DFT results

HSE06 hybrid DFT predicts that the (11-20) surface of InAlO3 (space group R3c) (5.2 Å film) has a theoretical direct gap E_g,dir of 2.894 eV. PBE+D3(BJ) predicts that a neutral As-on-Al antisite (site 2 of 2) in GaAl4As5 (space group Imm2) (30-atom cell, from the pure elements) (remark: doubtful: it includes the strain energy of another functional's geometry) has an E_form of 2.09 eV. rev-vdW-DF2 gives a sheet of Ge2TeSe (space group Pmc21) (1 layer) an E_form of -0.02 eV atom⁻¹. DFT-LDA predicts that Cl_O (site 6 of 6) in CaZnO2 (space group P3m1) (doped with 4.17% chlorine) (remark: doubtful) has a total spin moment per cell of 0.000 Bohr magnetons and a maximum site-projected spin moment of 0.000 Bohr magnetons. DFT (PBE) gives the (100) surface of marcasite-type FeSe2 (space group Pnnm) (11.7 Å film) (remark: doubtful) an E_vac − E_F of 4.46 eV. DFT (PBEsol) gives ordered Al0.5In0.5Sb (space group P4/mmm) a theoretical density of 6.291 g/cm³, an avg. NN distance r_NN of 2.932 Å, an average bond length from In to its 6 closest atoms of 2.941 Å and an average bond length from Al to its 6 closest atoms of 2.941 Å. DFT (PBEsol) gives the (11-20) facet of NiCo2Si6 (space group P-3m1) (5.6 Å thin film) an E_vac − E_F of 4.90 eV. r2SCAN meta-GGA predicts that the (0001) surface of TaGe2 (space group P6222) (6.7 Å film) has a density of states within about 0.2 eV of the Fermi energy of 0.601 states/eV per atom. In the lab, bulk CsI (Pm-3m) shows a band gap of 6.2 eV. DFT (PBE) gives the (001) facet of rock-salt CsI (3.8 Å thin film) a theoretical band gap of 3.75 eV. optB86b-vdW predicts that the (110) facet of SrCu2Sb2 (space group P4/nmm) (4.5 Å thin film) (remark: doubtful: it includes the strain energy of another functional's geometry) has a surface energy of 0.74 J m-2. PBE+D3(BJ) predicts that I_Se (site 3 of 3) in ordered PtS0.5Se1.5 (space group P3m1) (doped with 16.7% iodine) has a density of states within about 0.4 eV of the Fermi energy of 0.357 states/eV per atom. WC predicts that Ge substituting for C (next to 1 Nb, 4 Ta and 1 Ti) in TiTa2NbC4 (space group Cmmm) (25% Ge) has a density of states within about 0.4 eV of the Fermi energy of 0.401 states/eV per atom. r2SCAN meta-GGA predicts that neutral La_Ru in LaRu2As2 (space group I4/mmm) (25-site supercell) has a density of states within about 0.4 eV of the Fermi energy of 0.470 states/eV per atom. AM05 predicts that Ge3C (space group R3m) (remark: doubtful: it includes the strain energy of another functional's geometry) has an E_form of 0.57 eV atom⁻¹. DFT (PBEsol) gives ordered Ge0.75Si0.25O2 (space group C2/m) an average bond length from Ge to its 6 closest atoms of 1.890 Å. In the lab, Co (Fm-3m) shows a volume of 11.13 Å³/atom (diffraction). MACE-MPA-0 (machine-learned potential) gives Co (space group Fm-3m) a mean atomic volume of 10.9 Å3/atom.